{"formula": "linnaeite (tricobalt tetrasulfide)", "case": "+1.5% uniaxial strain along [001]", "measured": "unstrained Co3S4 (Fd-3m): volume = 14.84 Å³/atom (diffraction)", "xc": "PBEsol", "cell volume per atom [Å3/atom]": 13.7}
{"formula": "CuFeTaO4", "sg": "P4322", "xc": "PBE+U", "ΔH_f [eV atom⁻¹]": -2.09}
{"formula": "monoclinic Hf2Ti2NbN5", "sg": "Cm", "case": "-1% uniaxial strain along [001]", "xc": "MACE-MPA-0 (machine-learned potential)", "cell volume per atom [Å3/atom]": 10.7}
{"formula": "TiMnFe4", "sg": "P-6m2", "xc": "PBE", "remark": "doubtful", "magnetic moment [μB per atom]": 1.55}
{"formula": "tetragonal CaPd2P2", "sg": "I4/mmm", "case": "+3% biaxial strain in the (001) plane", "xc": "PBEsol", "minimum optical phonon frequency ω_min at the Γ point (imaginary modes negative) [cm⁻¹]": 82.72}
{"formula": "trigonal TaSiC2", "sg": "P3m1", "case": "P3m1 order with 38% unlike pairs", "xc": "PBE", "remark": "doubtful: it includes the strain energy of another functional's geometry", "energy difference ΔE with respect to the P63mc ordered configuration [meV per atom]": -39.54}
{"formula": "tetragonal Ti2BiAlO6", "sg": "P4/mmm", "case": "at 10 GPa", "xc": "BLYP", "density of states N(E) averaged over approximately E_F ± 0.2 eV [states/eV per atom]": 0.098}
{"formula": "monoclinic ordered ZnZr0.5Ti0.5O3", "sg": "C2/m", "case": "+2% biaxial strain in the (001) plane, other dimensions held", "xc": "LDA", "calculated E_gap [eV]": 2.16}
{"formula": "hexagonal indium monotelluride", "sg": "P6_3/mmc", "xc": "PBE+D3(BJ)", "Hill-averaged shear modulus G_H [GPa]": 12.78, "VRH Young's modulus [GPa]": 32.33, "elastic tensor component C11 [GPa]": 50.00, "elastic tensor component C12 [GPa]": 16.33, "elastic tensor component C13 [GPa]": 10.67}
{"formula": "monoclinic PtCu2NiSi4", "sg": "Pm", "xc": "PET-OMat-S (machine-learned potential)", "Hill-averaged shear modulus G_H [GPa]": 45.73, "VRH Young's modulus [GPa]": 123.1}
{"formula": "monoclinic Pt3NiGeSi3", "sg": "Pm", "case": "at 8 GPa", "xc": "PBE", "length of lattice vector a [Å]": 5.512, "b-axis length [Å]": 3.521, "cell parameter along the c axis [Å]": 5.914, "crystal density [g/cc]": 11.59, "mean distance to the closest neighbouring atom [Å]": 2.374, "shortest center-to-vertex distance in the Ge coordination polyhedron [Å]": 2.414}
{"formula": "rhombohedral sodium niobate", "sg": "R3m", "xc": "r2SCAN", "remark": "doubtful", "m_h* (harmonic average over directions) [m_0]": 1.634}